Simulation summary

formula  space group  functional  remark  maximum zone-center phonon frequency (no LO-TO splitting) [cm-1]  lab value
ordered Ga₀.₈₇₅Al₀.₁₂₅As  F4̄3m, #216  DFT-r2SCAN  without LO-TO splitting  361  -
Ag₄SiO₄  P4₂/n, #86  DFT-r2SCAN  without LO-TO splitting  884  -
Al2CO  P-4m2  DFT-r2SCAN  without LO-TO splitting  812  -
MnC₂O₄·2H₂O  C2/c, #15  r2SCAN+U+rVV10  without LO-TO splitting  3507  -
Bi₃ScS₆  R3̄, #148  r2SCAN+rVV10  without LO-TO splitting  333  -
Sr₃TiMo₂O₉  C2, #5  r2SCAN+U  without LO-TO splitting  808  -
Ni₈Ge  I4/mmm, #139  DFT-r2SCAN  without LO-TO splitting  272  -
Ga₂Al₂GeO₈  C2/m, #12  DFT-r2SCAN  without LO-TO splitting  888  -
Cs₃PtH₅  P4/mbm, #127  DFT-r2SCAN  without LO-TO splitting  2079  -
NiCr₂GeO₆  R3, #146  r2SCAN+U  without LO-TO splitting  686  -
Ba₃Bi₂RuO₉  P1̄, #2  DFT-r2SCAN  without LO-TO splitting  658  -
Pd₃P₂S₈  P3̄m1, #164  r2SCAN+rVV10  without LO-TO splitting  717  highest zone-centre phonon = 720 cm⁻¹ (Raman)